Calculated properties

## rhombohedral Ga5P3As2(11-20) surface (R3m, no. 160), 4.0 Å film
HSE03 results
calculated smallest valence-to-conduction band gap at the same k-point: 2.478 eV
experimental value: GaP0.6As0.4 (alloy, F-43m): smallest direct gap = 2.16 eV (polycrystal, 1e+17 carriers per cm³, 300 K, electroreflectance)

## orthorhombic zirconium titanium silicide (ZrTiSi4) (Pmmn, no. 59), (010) slab, 5.4 Å film
DFT (PBEsol) results
remark: doubtful: it includes the strain energy of another functional's geometry
γ_surf: 1.9 J/m2

## tetragonal rubidium potassium gold oxide (RbK2AuO) (P4/mmm, no. 123)
DFT (PBE) results
atomic volume: 32 Å³ per atom

## InGaP2 (Pmn21)
GFN1-xTB (tight binding) results
highest zone-center phonon frequency of the computed cell: 356.5 1/cm

## monoclinic Al12As9Sb2P (Pm, no. 6)
DFT (PBE) results
density: 3.628 g/cm³
mean NN distance: 2.476 Å
length of lattice vector a: 7.086 Å
unit-cell edge length b: 8.199 Å
unit cell dimension c: 10.03 Å
lattice angle β of the conventional cell: 90.07 degrees

## tetragonal ZrNb2CN2 (I4/mmm, no. 139), neutral vacancy on the Zr sublattice, 30-atom cell, from the pure elements
DFT (PBEsol) results
E_form: 4.5 eV

## Pt3SSe5 (Cm), As substituting for Se (site 5 of 5), 1 in 15
PET-OMAD-S (machine-learned potential) results
remark: doubtful: it includes the strain energy of another functional's geometry
substitution energy E_sub: 0.1 eV

## Pt2SSe3 (P2/m), sheet, 2 layers
PBE+D3(BJ) results
cleavage energy: 0.7 J/m2

## cubic TlBi intermetallic (F-43m, no. 216)
SevenNet-l3i5 (machine-learned potential) results
atomic volume: 44 Å³ per atom

## monoclinic Zr6Co4GeSi5 (Cm, no. 8), neutral O in an interstitial position, 48-atom cell, from the pure elements
DFT (PBEsol) results
E_form: -4.2 eV

## HfZrSe4 (P2/c), sheet, 1 layer
rev-vdW-DF2 results
electron affinity: 5.3 eV

## rhombohedral yttrium oxide (Y2O3) (R-3c, no. 167), (0001) slab, 10.1 Å film
PW91 results
remark: doubtful: it includes the strain energy of another functional's geometry
γ_surf: 1.4 J/m2
experimental value: Y2O3 (cubic, Ia-3): mean surface energy = 1.66 J/m² (surface enthalpy)

## monoclinic Ge2Bi2S5 (Cm, no. 8)
mBJ results
hole conductivity effective mass (directional harmonic mean): 0.513 m_e

## cubic titanium oxide (TiO2) (Fd-3m, no. 227), neutral vacancy on the Ti sublattice, 24-atom cell
DFT (PBE) results
net magnetic moment of the simulation cell (spin only): 4.001 μ_B
largest local magnetic moment (spin contribution): 0.678 μ_B

## rhombohedral cesium oxide (Cs2O) (R-3m, no. 166), (11-20) slab, 6.4 Å film
PBE0@PBE results
calculated smallest valence-to-conduction band gap at the same k-point: 2.585 eV
experimental value: bulk Cs2O (R-3m): smallest direct gap = 2.2 eV (powder, 4.2 K, optical absorption)

## rhombohedral hafnium tin sulfide (HfSn3S8) (R-3m, no. 166), neutral vacancy on the Sn sublattice, 24-atom cell
HSE06@PBE results
calculated largest energy gap near the Fermi level: 1.700 eV
calculated ε(lowest unoccupied) − ε(highest occupied): 1.700 eV

## matlockite-type BaFI
HSE06@PBE results
calculated smallest valence-to-conduction band gap at the same k-point: 4.823 eV

## rhombohedral cesium rubidium hydride (CsRbH2) (R-3m, no. 166), neutral vacancy on the Cs sublattice, 28-atom cell
DFT (LDA) results
calculated largest energy gap near the Fermi level: 2.357 eV
calculated ε(lowest unoccupied) − ε(highest occupied): 0.000 eV

## trigonal indium gallium antimonide (In2GaSb3) (P3m1, no. 156)
DFT (PBEsol) results
remark: without LO-TO splitting
top zone-centre optical mode: 203 1/cm

## monoclinic SnGe2Te3 (Cm, no. 8)
HSE03 results
calculated electronic band gap: 0.5 eV

## MoS2, Ta substituting for Mo in a sheet, 1 in 12
DFT (PBE) results
remark: doubtful
net magnetic moment of the simulation cell (spin only): 0.472 μ_B
largest local magnetic moment (spin contribution): 0.036 μ_B

## trigonal TaWS3Se (P3m1, no. 156)
DFT (PBE) results
electronic DOS in a window of about ±0.4 eV centered on the Fermi energy: 0.356 states/eV per atom

## monoclinic Al2Cu intermetallic (P2/m, no. 10), (001) slab, 19.6 Å film
EAM (force field) results
γ_surf: 1.3 J/m2

## LiPd intermetallic, film with its surfaces parallel to the (11-20) planes, about 10 Å thick, with Cd for the outermost Li
DFT (PBEsol) results
electronic DOS in a window of about ±0.2 eV centered on the Fermi energy: 0.373 states/eV per atom

## orthorhombic hafnium zirconium nitride (HfZrN) (Pmn2_1, no. 31), (100) slab, 4.9 Å film
DFT (PBE) results
γ_surf: 2.2 J/m2

## L12 LaSn3
PET-OMat-S (machine-learned potential) results
longitudinal acoustic velocity (polycrystalline average): 3.567 km s⁻¹
S-wave velocity of the polycrystalline material: 2.033 km s⁻¹
Debye temperature from elastic constants: 221.7 K
experimental value: Debye temperature = 205 K (calorimetric, experimental value quoted from Bucher et al.)

## monoclinic SnSi5C3Ge3 (Cm, no. 8), substitutional P on the Ge site (site 2 of 3), 16.7% P
DFT (r2SCAN) results
electronic DOS in a window of about ±0.4 eV centered on the Fermi energy: 0.146 states/eV per atom

## Cu2Sb-type MnAlGe(001) surface (P4/nmm, no. 129), 5.8 Å film
DFT (LDA) results
remark: doubtful
electronic DOS in a window of about ±0.2 eV centered on the Fermi energy: 0.573 states/eV per atom
spin polarization near the Fermi level: 0.69 %

## trigonal In4Ga2P3Sb3 (P3m1, no. 156), substitutional Ti on the Ga site (next to 4 P), 25% Ti
DFT (PBEsol) results
net magnetic moment of the simulation cell (spin only): 1.048 μ_B
largest local magnetic moment (spin contribution): 0.715 μ_B

## Pt2Mo-type VNi2 (Immm), (001) surface, 11.3 Å film
DFT (PBEsol) results
γ_surf: 3.1 J/m2

## ScAg2 (I4/mmm), (110) surface, 12.6 Å film
DFT (PBE) results
electronic DOS in a window of about ±0.2 eV centered on the Fermi energy: 0.665 states/eV per atom

## monoclinic Hf3S5Se (Cm, no. 8)
PBE+D3(BJ) results
remark: doubtful
electron effective mass: 0.54 m_e